DFT results

formula; symmetry; case; functional; remark; result; experiment
monoclinic strontium bismuth gallium oxide (Sr2BiGaO6); P2_1/c, No. 14; -; DD-r²SCANH with spin-orbit coupling; -; calculated E_gap 2.55 eV; -
Cl|Si1Ge4Si1|NC at −2% strain with 19×10¹² electrons per cm²; -; -; LDA (charged gate); -; "V_g 1.07 V; capacitance equivalent thickness 1.48 nm"; -
Pb2LaF7; P1; element: F, temperature: 800, vacancies: 0; PET-MAD corrected by r²SCAN, by classical dynamics; -; "log₁₀ D*_F (800 K, perfect crystal, MD with DFT-corrected potential, value or upper limit) -5.22 cm²/s; log₁₀ σ_F (ionic, 800 K, perfect crystal, value or upper limit) 0.10 log₁₀ of S/cm; activation energy for F diffusion in the perfect crystal from MD with a DFT-corrected potential 0.33 eV"; -
rhombohedral BaInSiH; R3m, No. 160; -; hybrid DFT (HSE06); -; calculated E_gap 0.00 eV; -
trigonal lithium lead fluoride (Li2PbF6); P-31m, No. 162; -; r²SCAN+rVV10; -; "splitting between the top two valence bands at the VBM 0.24 eV; minimum energy spacing between the highest and second-highest valence bands near the band edge 0.00 eV; energy separation between the CBM and the opposite-spin conduction band edge 0.00 eV; magnitude of the exchange splitting of the valence band edge 0.00 eV"; -
−1 charge state of NV in diamond at a lattice strain of (−0.5, −0.5, +0.25)%; -; -; PBE; -; "photon energy of the ZPL 1.942 eV; Huang–Rhys parameter S 2.15; radiative lifetime 26.2 ns"; -
trigonal lutetium platinum hydride (Lu2PtH2); P-3m1, No. 164; -; DFT (r2SCAN); -; ΔE_f -0.81 eV atom⁻¹; -
hexagonal CaMgNi intermetallic; P-62m, No. 189; (0001) surface, without spin polarization; DFT (r2SCAN); -; surface energy 0.96 J m-2; -
Rh on Rh(100), at 630 K and 0.5 ML/s; -; -; PBE hop and exchange barriers with kinetic Monte Carlo; -; fraction of atoms exchanged into the seed layer 0.0 %; -
monoclinic nickel iron selenide (Ni2FeSe4); C2/m, No. 12; -; DFT (r2SCAN); -; volume per atom 17.9 Å3/atom; -
monoclinic B2SeS; C2/m, No. 12; -; r²SCAN+D4; -; volume per atom 15.1 Å3/atom; -
tetragonal SrTiO3; I4/mcm, No. 140; -; rev-vdW-DF2; -; calculated minimum direct band gap 1.94 eV; band gap 3.2 eV (single crystal, 4.2 K, spectroscopic ellipsometry)
Ga3InAs4 strained by +0.2% and capped with GaInPAs, anion layer first; -; -; PBE; positive if it keeps its carrier in the second material; offset between the conduction band minima 0.210 eV; -
CuKrBr; P4/nmm; -; r²SCAN+D4; -; ΔE_f -0.22 eV atom⁻¹; -
trigonal Th2CTeSe(11-20) surface; P3m1, No. 156; -; r²SCAN+D4; -; valence band maximum below the vacuum level 4.78 eV; -
triclinic LiSnP3O9; P-1, No. 2; -; DFT (r2SCAN); -; "density 3.39 g/cm3; ΔE vs. competing phases 19 meV/atom; cohesive energy (E_coh) 5.13 eV atom⁻¹"; -